- ScZnTlC2 in P-4m2, at 5 GPa: LDA volume 15 Å³ per atom
- GaSb in P4/mmm, No. 123: PET-MAD-S 1.6 (machine-learned potential) volume 24 Å³ per atom
- alpha-Sn2P2O7, ε_biax = +1.5% in the (001) plane: PET-OMat-S (machine-learned potential) volume 17 Å³ per atom; vs expt.: unstrained Sn2P2O7 (P-1): volume = 15.01 Å³/atom (93 K, diffraction)
- Hf2Zr3Se10 in R-3m, No. 166: MACE-MPA-0 (machine-learned potential) volume 22 Å³ per atom
- hcp Cd, uniaxial [11-20] strain of +2.25%: r2SCAN volume 22 Å³ per atom; vs expt.: unstrained Cd (P63/mmc): volume = 21.59 Å³/atom (diffraction)
- SbNbO4 in P-1, No. 2: r2SCAN+D3(BJ)-ATM volume 14 Å³ per atom; vs expt.: SbNbO4 (Pna21): volume = 13.47 Å³/atom (diffraction)
- NiCo2S4 in Fd-3m, +0.8% uniaxial strain along [110]: PET-OMat-S (machine-learned potential) volume 15 Å³ per atom
- EuMnSb2 in I4/mmm, No. 139: PBE (remark: not the ground state) volume 26 Å³ per atom
- otavite (CdCO3) in R-3c, No. 167, ε_biax = +4.5% in the (0001) plane: rVV10 volume 12 Å³ per atom; vs expt.: unstrained CdCO3 (R-3c): volume = 11.39 Å³/atom (diffraction)
- Bi2O2Te in I4/mmm, No. 139: PBEsol volume 20 Å³ per atom
- CsKCl2 in R-3m, No. 166, ε_biax = -0.5% in the (0001) plane: MS2 volume 36 Å³ per atom
- Mo2NbN3 in P-6, No. 174, uniaxial [0001] strain of -0.75%: r2SCAN volume 11 Å³ per atom
- KS in P-62m, No. 189: PBE volume 31 Å³ per atom
- HfTa2W2C5 in Imm2, No. 44, uniaxial [010] strain of -1.2%: PBEsol volume 11 Å³ per atom
- hexagonal close-packed Zr, pressurized to 2 GPa: r2SCAN volume 23 Å³ per atom; vs expt.: Zr (P63/mmc) at ambient pressure: volume = 23.28 Å³/atom (diffraction)
- Ca4GeBr4 in P-43m: LDA volume 33 Å³ per atom